According to GGA-PBE, magnesium germanium nitride in R-3m, #166 has a Debye temperature from elastic constants of 801.4 K.
According to LDA, ordered Ga0.5Al0.5N in P4/mmm, #123 (remark: without LO-TO splitting) has an ω_max(Γ) of 676 cm^-1.
According to GGA-PBEsol, NaAlSi in F-43m has a calculated density of 2.129 g/cm^3, an average distance from each atom to its closest neighbor of 2.704 Å, a lattice constant a of 6.245 Å and a mean distance d_avg of the 4 nearest atoms from the Na site of 2.704 Å.
According to GGA-PBE, fluorite cadmium fluoride in Fm-3m, #225 (+1.5% biaxial strain in the (001) plane) has a calculated bandgap of 2.77 eV. Experiment gives unstrained CdF2 (Fm-3m) a band gap of 8.0 eV (approximate).
At the r²SCAN level, tungsten (-3% biaxial strain in the (001) plane) shows a 300 K lattice-scattering resistivity in the basal plane of 4.778 micro-ohm cm, a phonon resistivity ρ_ph parallel to c at T = 300 K of 5.224 micro-ohm cm, a λ_ep of 0.298 and an electronic mean free path at T = 300 K of 17.94 nm. In the lab, unstrained W (Im-3m) shows a resistivity of 5.65 μΩ cm (bulk). In the lab, unstrained W (bcc, Im-3m) shows an electron–phonon coupling constant of 0.25. In the lab, unstrained W (body-centered cubic, Im-3m) shows a resistivity of 5.5 μΩ cm.
According to PET-MAD-S 1.6 (machine-learned potential), AlB2-type titanium diboride in P6/mmm, #191 (-2.4% uniaxial strain along [1-100]) has an E(ε) − E(0) of 8.568 meV per atom and a σ_uniaxial (tensile > 0) of -13.58 GPa.
At the PET-OMAD-S (machine-learned potential) level, matlockite (PbFCl) shows an elastic stiffness coefficient c44 of 18.92 GPa, a ν (Hill average) of 0.338, a longitudinal acoustic velocity (polycrystalline average) of 3.315 km s⁻¹, a transverse wave speed c_T in a polycrystalline solid of 1.639 km s⁻¹ and a Debye temperature from elastic constants of 202.3 K.
At the GGA-PBEsol level, CrB-type NbB in Cmcm (+1% uniaxial strain along [010]) shows a V/N of 11.3 Å3/atom. Measurements on unstrained NbB (Cmcm) find a volume of 11.39 Å³/atom (diffraction).
According to GGA-PBEsol, palladium has an elastic stiffness coefficient c44 of 75.88 GPa, a Drude ħω_p (rms average over x, y and z) of 7.461 eV, a bulk resistivity × MFP, directional mean of 4.083 10⁻¹⁶ Ω m², a ν (Hill average) of 0.380, a longitudinal acoustic velocity (polycrystalline average) of 4.758 km s⁻¹ and a transverse wave speed c_T in a polycrystalline solid of 2.094 km s⁻¹. Measurements on it find a C44 of 71.73 GPa (single crystal, 300 K), a plasma energy of 5.67 eV (from infrared Drude fit, optical), a Poisson's ratio of 0.39 (polycrystal, 295 K), a longitudinal speed of sound of 4.68 km/s and a transverse speed of sound of 1900 m/s, or 1.9 km/s (fcc).
According to GGA-PBEsol, cubic magnesium germanide has a K_0 of 53 GPa. Measurements on it find a bulk modulus of 54.6 GPa (Voigt average from measured stiffnesses).
At the PET-OMAD-S (machine-learned potential) level, ordered In0.25Ga0.75Sb in P-4m2, #115 shows an elastic stiffness coefficient c44 of 31.04 GPa, a ν (Hill average) of 0.281, an empirically predicted hardness H_V of 3.553 GPa, a longitudinal acoustic velocity (polycrystalline average) of 3.712 km s⁻¹, a transverse wave speed c_T in a polycrystalline solid of 2.047 km s⁻¹ and a Debye temperature from elastic constants of 218.6 K.
At the LDA level, RuMo in P-6m2, #187 shows a V/N of 14.0 Å3/atom.
At the r²SCAN level, molybdenum (at 2.5 GPa) shows an electronic density of states near the Fermi level (within about 0.2 eV) of 0.563 states/eV per atom, a mean Fermi velocity ⟨v_F⟩ of 8.349 10⁵ m/s, a Drude ħω_p (rms average over x, y and z) of 8.764 eV and a bulk resistivity × MFP, directional mean of 6.171 10⁻¹⁶ Ω m². In the lab, Mo (Im-3m) shows a product of resistivity and mean free path of 6.2 10⁻¹⁶ Ω m² (film, 295 K, by Fuchs' model, Fuchs-Sondheimer fit of resistivity against thickness). In the lab, Mo (Im-3m) at ambient pressure shows a plasma energy of 7.5 eV.
At the PET-OMAD-S (machine-learned potential) level, HgF2 in Fm-3m (remark: without LO-TO splitting) shows an ω_max(Γ) of 230 cm^-1.
At the r²SCAN level, Ti2AlN in P63/mmc shows a ρ(300 K) of 18.2 micro-ohm cm. Experimentally, it has a resistivity of 34.3 μΩ cm (300 K, residual resistivity ratio 2.8).
At the GGA-PBE level, Al2AsSb in P-4m2 (-0.75% biaxial strain in the (001) plane) shows a hole eff. mass (directional harmonic avg.) of 0.200 m_e.